First-principles data

rhodium monogermanide (P63mc)
functional: PBE
N(E) within ~0.4 eV of EF: 0.550 states/eV per atom

indium(III) phosphide, (110)-oriented film, approximately 12 Å thick, with As on the outermost P sites
functional: LDA
average nearest-neighbor distance ⟨dNN⟩: 2.518 Å
out-of-plane distance between the outermost atoms: 11.07 Å
separation between a replacement atom and the closest atom in the rest of the thin film: 2.565 Å

In2Ga4AsSb5 (Pm), indium-site lead (PbIn) (next to 4 Sb), 1 of 4 replaced
functional: PBEsol
a-axis lattice constant: 7.585 Å
b-axis length: 4.396 Å
cell length c: 10.80 Å
average bond length at the dopant site (4 nearest neighbors): 2.876 Å
relative change in mean atomic volume: 1.621 %

AgAlSSe (R3m), Sb substituting for Se, under +3% of biaxial strain in the (0001) plane (on the ordered crystal's own axes), 1 in 7
functional: PET-OMat-S (machine-learned potential)
substitutional energy: 1.15 eV

Mg5S3Te2 (I-4m2)
functional: r²SCAN
theoretical energy band gap: 2.50 eV

SnSi7 (P-43m)
functional: r²SCAN
remark: doubtful: it includes the strain energy of another functional's geometry
formation energy: 0.08 eV atom⁻¹

MoFe2B4, (001)-oriented film, approximately 12 Å thick, with Os on the outermost Fe sites
functional: PBEsol
N(E) within ~0.2 eV of EF: 0.476 states/eV per atom
spin polarization near the Fermi level: -34.60 %
largest local magnetic moment (spin contribution): 0.556 μ_B

NiZnSn2, (10-10)-oriented film, thickness ≈ 7 Å
functional: vdW-DF-C09
workfunction: 4.13 eV

hexagonal La2O3 (P-3m1), (11-20) surface, 9.8 Å film
functional: PBEsol
E_vac − E_CBM: 1.17 eV
lab value: La2O3 (P-3m1): electron affinity = 1.9 eV

gallium(III) antimonide, (10-10)-oriented film, approximately 8 Å thick, with As on the outermost Sb sites
functional: PBE0@PBE
theoretical direct band gap: 2.025 eV

alpha-molybdenum(III) chloride, two-dimensional structure, 1-layer
functional: rev-vdW-DF2
energy of cleavage: 0.23 J/m^2

ZrTiNbN3 (C2)
functional: PBEsol
N(E) within ~0.4 eV of EF: 0.408 states/eV per atom

hcp Pd (P63/mmc), (0001) surface, 18.5 Å film
functional: PET-OMAD-S (machine-learned potential)
specific surface energy: 1.45 J/m^2
lab value: Pd (fcc, Fm-3m): mean surface energy = 2.1 J/m²

HfZr2Ti5N4 (Amm2)
functional: PBEsol
N(E) within ~0.4 eV of EF: 0.516 states/eV per atom
formation energy referenced to the Amm2 phases of Zr3Ti5N4 and Hf3Ti5N4: 0.120 meV/atom

SiGe5N8 (Pm)
functional: PBE0@PBE
theoretical largest Eg near the Fermi energy: 4.798 eV
theoretical energy separation between the highest filled and lowest empty states: 4.798 eV

1T-TiS2 (P-3m1), V substituting for Ti, under +1% of biaxial strain in the (0001) plane, 1 in 9
functional: rev-vdW-DF2
substitutional energy: 1.63 eV

Si2CGe (R3m), (11-20) surface, 8.4 Å film
functional: RPBE
remark: doubtful: the cells may differ in a second way, such as a distortion that only some of them made, so their differences needn't come from the stated change
density of states at the Fermi energy: 0.324 states/eV per atom

LaBi2FeO6 (R3), bismuth-site cadmium (CdBi) (6-fold site), 1 of 6 replaced
functional: r²SCAN
remark: doubtful: the result may owe much to the strain of another method's geometry
net spin magnetisation per cell: 12 μ_B

MgZn4O5 (Cm)
functional: MACE-MPA-0 (machine-learned potential)
formation energy: -1.81 eV atom⁻¹

hafnium titanate (Pc), (010) face, film 14.8 angstroms in thickness
functional: r²SCAN
theoretical energy band gap: 3.37 eV
lab value: HfTiO4 (orthorhombic, Pbcn): optical gap = 3.42 eV (film, as deposited, indirect allowed transition, XPS Hf:Ti 0.48:0.52, optical absorption)

gallium(III) phosphide, (110) face, film 7.8 angstroms in thickness
functional: LDA
ionization potential: 5.55 eV
lab value: ionisation energy = 6.01 eV ((110) face)

ZrScBC2 (Cmcm)
functional: PET-OMAD-S (machine-learned potential)
Hill shear modulus: 86.98 GPa
VRH Young's modulus: 222.0 GPa
max. Γ phonon freq. (computed cell): 1272 1/cm
formation energy referenced to the I4/mmm phases of Sc2BC2 and Zr2BC2: -10.35 meV/atom
polycrystalline Poisson's ratio ν (Hill average): 0.276
polycrystalline longitudinal elastic wave velocity vl: 7.559 km/s

orthorhombic BaI2 (Pnma), (001) surface, 21.7 Å film
functional: PBE
E_vac − E_CBM: 2.29 eV

WVS2Te2 (P3m1), tellurium-site iodine (I_Te) (next to 3 V), 1 of 8 replaced
functional: PBE+D3(BJ)
net spin magnetisation per cell: 1.667 μ_B
largest local magnetic moment (spin contribution): 0.376 μ_B

CrNbC2, (11-20)-oriented film, film thickness ~7 Å, plane indexed on the ordered lattice, Zr replacing the outermost Cr atoms
functional: r²SCAN
remark: doubtful
workfunction: 3.42 eV

Ge2BiSbTe5 (Cm), (010) face, film 12.3 angstroms in thickness
functional: PBE
average nearest-neighbor distance ⟨dNN⟩: 2.823 Å
slab thickness d between the centres of the outermost atoms: 9.926 Å
shortest interatomic contact: 2.765 Å

SiSSe (P1)
functional: MACE-MPA-0 (machine-learned potential)
volume per atom: 25.4 Å³ per atom

GeAsSe, germanium-site gallium (GaGe) (site 1 of 2) in a sheet, with 12.5% gallium
functional: PBEsol
workfunction: 5.59 eV

LT-TiPtGe, platinum-site iridium (IrPt), 1 of 8 replaced
functional: PBE
a-axis lattice constant: 5.986 Å
average bond length at the dopant site (8 nearest neighbors): 2.566 Å
relative change in mean atomic volume: -0.076 %

ZrTiS3Se (P3m1), Sb substituting for S (site 3 of 3), 1 in 12
functional: vdW-DF-cx
remark: doubtful
net spin magnetisation per cell: 0.273 μ_B
largest local magnetic moment (spin contribution): 0.060 μ_B

Sn3Si2Ge3 (Cm)
functional: PBE
formation energy: 0.15 eV atom⁻¹

AsPTe3, two-dimensional structure
functional: PBE
ionization potential: 4.52 eV